Calculations on pyrite-type zinc disulfide (r2SCAN-optimized structure) with HSE yield a calculated minimum vertical gap between the valence and conduction bands of 2.86 eV.
Calculations on orthorhombic tantalum nickel sulfide [Cmcm, orthorhombic] with HSE yield a lattice constant a of 3.425 Å, a cell parameter along the b axis of 13.745 Å and a unit cell dimension c of 15.118 Å. Experimentally, it has a = 3.415, b = 12.146, c = 15.097 Å (orthorhombic, earlier experimental structure determination, on the paper's own axes).
Calculations on monoclinic cobalt diphosphide [P2_1/c, monoclinic] with revPBE yield an E_form of -0.51 eV/atom.
With HSE, we obtain for tetragonal HfAu [P4/nmm, tetragonal] a cell volume per atom of 19.2 Å³/atom.